DFT results

CoNiSi (space group Pnma) by GGA-PBEsol -> formation energy per atom -0.6 eV atom⁻¹
monoclinic Zr₂Ta₂Pt₄SiGe₃ (space group Pm), 1:1 superlattice by PET-OMAD-S (machine-learned potential) -> bulk modulus 190 GPa
rhombohedral Bi₄TeSeS (space group R3m), 1:1 superlattice by HISS+SOC -> theoretical band gap 0.0 eV
tetragonal intermetallic TiTaBi (space group P4/nmm) by rSCAN -> theoretical band gap 0.0 eV
CrSCl, freestanding sheet, two monolayers stacked with a 180° twist, chlorine above chromium by HSE -> magnetic moment 1.0 μB/atom
tetragonal intermetallic ScCo₂Ga₂ (space group I4/mmm) by HSE (remark: doubtful: it includes the strain energy of another functional's geometry) -> formation energy per atom -0.1 eV atom⁻¹
orthorhombic magnesium platinum silicide (MgPt₂Si₂) (space group Cmcm) by GGA-PBEsol -> volume 16 Å^3/atom
triclinic Ir₂Sn₂SeS (space group P1̄), 4:4 superlattice by mTASK -> theoretical band gap 0.7 eV
PdAuNiSn2 (space group P3m1) by GGA-PBEsol -> volume 18 Å^3/atom
RbKNb2O6 (space group Amm2), 2 + 2 superlattice by evGW0@PBEsol -> theoretical band gap 4.3 eV
Y2SnGe (space group Amm2), 3 + 3 superlattice by HSE -> formation energy per atom -0.9 eV atom⁻¹
monoclinic MgSnSbAs (space group Cc) by GGA-PBEsol -> theoretical band gap 0.3 eV
MoWIrCo (space group P4/mmm), 2 + 2 superlattice by DFT-LDA -> mean density of states in a window of roughly ±0.4 eV centred on EF 0.693 states/eV per atom
ScRuGa (space group Imma) by r²SCAN -> formation energy per atom -0.6 eV atom⁻¹
orthorhombic niobium molybdenum arsenide (NbMoAs₂) (space group Imm2), 1:1 superlattice by r²SCAN -> average distance from Mo to its 6 nearest neighbors 2.575 angstrom
tetragonal intermetallic TaVIr₂ (space group P4/mmm), 1:1 superlattice by r²SCAN -> formation energy per atom -0.6 eV atom⁻¹
orthorhombic nickel palladium silicide (Ni₂Pd₂Si) (space group Cmmm), 1:1 superlattice by WC (remark: doubtful: it includes the strain energy of another functional's geometry) -> formation energy per atom -0.3 eV atom⁻¹
hexagonal intermetallic ScCu₂Al₃ (space group P6/mmm) by r²SCAN -> lattice parameter along the a axis 5.201 angstrom, length of lattice vector c 3.987 angstrom, ρ 4.497 g/cm³, avg. NN distance rNN 2.580 angstrom, average distance from Al to its 8 nearest neighbors 2.548 angstrom
Sr2CaMgPb2 (space group Pmc21), 1 + 1 superlattice by HSE -> theoretical band gap 0.3 eV
orthorhombic intermetallic GdScCu₄ (space group Pmma), 1:1 superlattice by HSE -> mean density of states in a window of roughly ±0.4 eV centred on EF 0.550 states/eV per atom, spin polarization around the Fermi energy 5.40 %, highest spin moment of any atom 7.183 μB
hexagonal Gd2O3 (space group P-3m1) by r²SCAN -> volume 14 Å^3/atom [lab value: Gd2O3 (Ia-3): volume 15.80 Å³/atom (293 K, diffraction)]
orthorhombic intermetallic PdAu₄ (space group Immm) by HSE -> theoretical band gap 0.0 eV
A15 Nb3Sn (space group Pm-3n) by r²SCAN -> volume 19 Å^3/atom [lab value: volume 18.42 Å³/atom (diffraction)]
trigonal molybdenum manganese indium carbide (Mo₃MnIn₂C₂) (space group P3m1) by GGA-PBEsol -> volume 14 Å^3/atom
ZrTiO4 (space group Pmma), 2 + 2 superlattice by RS-DDH -> theoretical band gap 3.8 eV [lab value: ZrTiO4 (alloy, Pbcn): band gap 3.65 eV (diffuse reflectance at room temperature)]
YNi4In (space group F-43m) by GGA-PBEsol -> formation energy per atom -0.4 eV atom⁻¹
Fe4Co2MnNi (space group Pmmm), 1 + 1 superlattice by GGA-PBEsol (remark: doubtful) -> average distance from Mn to its 12 nearest neighbors 2.461 angstrom
orthorhombic titanium tin sulfide (TiSnS₄) (space group P222₁), 2:2 superlattice by PET-OMat-S (machine-learned potential) -> formation energy per atom -0.7 eV atom⁻¹
Pb3SnS2Te2 (space group Cm) by r²SCAN -> volume 30 Å^3/atom
calcium oxide (CaO) by AM05 -> hole effective mass (harmonic mean over directions) 0.816 m_0, G_VRH 80.64 GPa, Hill-averaged Young's modulus 195.3 GPa, elastic constant C11 222.0 GPa, elastic constant C12 57.95 GPa, elastic constant C44 79.73 GPa [lab value: shear modulus 81 GPa (rock salt, 298 K, Hill average of single-crystal constants, ultrasonic pulse), Young's modulus 200 GPa (ceramic), C11 224 GPa (lime, single crystal, 298 K), C12 60 GPa, C44 81 GPa (NaCl type, single crystal, 298 K, adiabatic)]
orthorhombic scandium gallium nitride (ScGaN₂) (space group Pmc2₁) by HSE -> strong-absorption onset (α = 10 μm⁻¹) 4.711 eV, 589 nm reflectivity 18.46 %, refractive index at 589 nm 2.506, k at 589 nm 0.000, refractive index at 193 nm 3.348, k at 193 nm 1.996
triclinic yttrium lutetium niobium oxide (YLuNb₂O₈) (space group P1̄), 2:2 superlattice by DD-RSH-CAM -> theoretical band gap 6.4 eV